Simulation summary

2H-TaSe2, [1-100]–[0001] shear strain: +1.12% / r2SCAN+D3(BJ) (remark: without LO-TO splitting) / highest phonon wavenumber at q = 0 (without LO–TO splitting): 267 1/cm
Ag3PdNi (P2/m), at p = 4 GPa / DFT (r2SCAN) / density of states within about 0.2 eV of the Fermi energy: 0.516 states/eV per atom
KCuC2 (P4/mmm) / DFT (PBEsol) / elastic stiffness constant C13: 0.58 GPa / elastic stiffness constant C33: 357.8 GPa / elastic stiffness constant C44: 2.26 GPa / ν_VRH: 0.284
GeSi8C (R3m), +1% (10-10) biaxial strain / DFT (LDA) / density of states within about 0.2 eV of the Fermi energy: 0.073 states/eV per atom
K2InH5 (P4/mmm) / N12 (remark: without LO-TO splitting) / highest phonon wavenumber at q = 0 (without LO–TO splitting): 1439 1/cm
CaPb2SnTe4 (P2/m), +2.4% axial strain in the [001] direction / hybrid DFT (HSE06) / frequency of the lowest Γ-point optical mode (negative values denote imaginary frequencies): -30.33 1/cm
KYIn2I6 (R3) / DFT (r2SCAN) / hole conductivity effective mass (directional harmonic mean): 0.986 mₑ / maximum zone-centre vibrational frequency of the computational cell: 152.6 1/cm
Cs2ZnCl4F (P4/mmm) / SevenNet-l3i5 (machine-learned potential) / volume: 32.4 A^3/atom
MgLa2SnO6 (R-3), +2.4% axial strain in the [0001] direction / DFT (r2SCAN) (remark: without LO-TO splitting) / highest phonon wavenumber at q = 0 (without LO–TO splitting): 672 1/cm; vs experiment: unstrained MgLa2SnO6 (P21/c): highest zone-centre phonon 668.6 cm⁻¹ (powder, Raman)
Hf2TiS2Se4 (P3m1), -3% (0001) biaxial strain / r2SCAN+D3(BJ) / density of states within about 0.2 eV of the Fermi energy: 0.123 states/eV per atom / strain energy per atom: 20.88 meV per atom / average in-plane stress (tensile positive): -4.995 GPa
PtPdCu6 (P4/mmm) / hybrid DFT (HSE06) / calculated band gap: 0.00 eV
ZnSe (P3m1), +3% (0001) biaxial strain, out-of-plane dimension fixed / hybrid DFT (HSE06) / calculated band gap: 2.12 eV; vs experiment: unstrained ZnSe (zincblende, F-43m): band gap 2.82 eV (0 K)
ScGe2NbO8 (I-4) / DFT (PBEsol) / elastic stiffness constant C33: 296.2 GPa / elastic stiffness constant C44: 56.44 GPa / ν_VRH: 0.341 / polycrystalline longitudinal sound velocity: 7.456 km s⁻¹ / transverse elastic wave velocity in the polycrystal: 3.660 km s⁻¹ / elastic Debye temperature θD: 568.8 K
Zr3N2 (R-3m) / DFT (LDA) (remark: doubtful: the average over energy may be far from the value at the Fermi level itself, and can even change the other way) / density of states within about 0.2 eV of the Fermi energy: 0.535 states/eV per atom
K3Sr3P2Sb (P-62m) / DFT (LDA) / volume: 30.4 A^3/atom
Ru2CoAl3 (P4/mmm) / MS0 / density of states within about 0.2 eV of the Fermi energy: 0.582 states/eV per atom
Pb2Ge3 (Imma), on the lattice of Sn2Ge3 / DFT (LDA) / density of states within about 0.2 eV of the Fermi energy: 0.133 states/eV per atom
Ca3Ta2O8 (R-3m) / DD-RSH-CAM+SOC / calculated band gap: 7.37 eV
NaYSeTe (R3m) / WC / volume: 27.7 A^3/atom
Ti2WRu (Fm-3m) / MS-B86bl / volume: 15.1 A^3/atom
Ti2AlN (P6_3/mmc), +2% axial strain in the [1-100] direction / hybrid DFT (HSE06) / calculated band gap: 0.00 eV; vs experiment: unstrained Ti2AlN (MAX phase, P63/mmc): band gap 0 eV (a metal, no gap)
Al7P3AsSb3 (R3m) / DFT (PBEsol) (remark: without LO-TO splitting) / highest phonon wavenumber at q = 0 (without LO–TO splitting): 438 1/cm
Co4FeNi3 (Im-3m) / DFT (r2SCAN) / E_f: 0.04 eV per atom
Pt9Al2Ga (P-3m1) / r2SCAN+rVV10 / density of states within about 0.4 eV of the Fermi energy: 0.572 states/eV per atom